First-principles data

KMgH3 (Pm-3m); r²SCAN; V/N: 12.7 Å³ per atom; vs experiment: volume = 13.04 Å³/atom (diffraction)
In$_{4}$SiS$_{4}$ (Cc); r²SCAN+rVV10; V/N: 25.4 Å³ per atom